Task: estimate the r²SCAN+rVV10 result for ordered Ge0.5Si0.5C in P-6m2, hexagonal.
Answer: volume 15 Å³/atom

Q: What does MACE-MPA-0 (machine-learned potential) give for AuLa2Zn in Pm, monoclinic (remark: doubtful)?
A: The volume is 28 Å³/atom.

Task: estimate the GGA-PBEsol result for GaNi2Pt in I-4m2, tetragonal.
Answer: volume 12 Å³/atom

Task: estimate the HSE06+D3(BJ) result for LaFClI in R3m.
Answer: volume 26 Å³/atom

Q: What does r²SCAN+rVV10 give for copper(III) fluoride in C2/m, monoclinic?
A: The volume is 12 Å³/atom.

Task: estimate the SevenNet-l3i5 (machine-learned potential) result for IrCo2Al2Ga in I4/mmm.
Answer: volume 12 Å³/atom

Task: estimate the GGA-PBEsol result for ordered Ba0.2Sr0.8O in C2/m, monoclinic.
Answer: volume 18 Å³/atom

Task: estimate the GGA-PBEsol result for BaHfO8P2 in P-3m1, trigonal.
Answer: volume 15 Å³/atom

Q: What does vdW-DF-cx give for CdMg2O4Zn in Pmmm, orthorhombic?
A: The volume is 11 Å³/atom.

Task: estimate the r²SCAN result for Ag3Si in C2/m, monoclinic.
Answer: volume 17 Å³/atom

Task: estimate the GFN1-xTB (tight binding) result for AsGa3P2 in I-4m2, tetragonal ((001) plane strained biaxially by -1%).
Answer: volume 23 Å³/atom

Task: estimate the GGA-PBEsol result for CuO6Sr4Zn in C2/m, monoclinic.
Answer: volume 14 Å³/atom

Task: estimate the PET-OMAD-S (machine-learned potential) result for Ga2PN in P4/mmm.
Answer: volume 13 Å³/atom

Task: estimate the MACE-MPA-0 (machine-learned potential) result for CuGdO2 in R-3m, rhombohedral.
Answer: volume 16 Å³/atom

Task: estimate the MACE-MPA-0+D3(BJ) (machine-learned potential) result for Be3O5Zn2 in R3m, rhombohedral.
Answer: volume 9 Å³/atom

Q: What does GFN1-xTB (tight binding) give for indium phosphide in Cmc21, orthorhombic?
A: The volume is 27 Å³/atom.
When InP (F-43m) is measured, the volume is 25.27 Å³/atom (diffraction).

Task: estimate the r²SCAN result for AcCsSeTe in R3m, rhombohedral.
Answer: volume 43 Å³/atom

Q: What does PBEsol+SOC give for Cl6PoRb2 in Fm-3m, cubic?
A: The volume is 31 Å³/atom.

Q: What does HSE give for BaIr2Ni in R3m, rhombohedral?
A: The volume is 22 Å³/atom.

Q: What does rVV10 give for 2H-NbS2 in P63/mmc?
A: The volume is 20 Å³/atom.

Q: What does rVV10 give for F6NO2Pd in Cmmm, orthorhombic (under 1.5 GPa)?
A: The volume is 12 Å³/atom.

Q: What does r²SCAN give for ordered Si0.5Ge0.5 in R-3m, rhombohedral ((0001) plane strained biaxially by -1.5%)?
A: The volume is 21 Å³/atom.

Task: estimate the HSE result for B2GaP3 in P3m1, trigonal ((0001) plane strained biaxially by -1.6%).
Answer: volume 14 Å³/atom

Task: estimate the EAM (force field) result for Ta4W in R-3m, rhombohedral.
Answer: volume 18 Å³/atom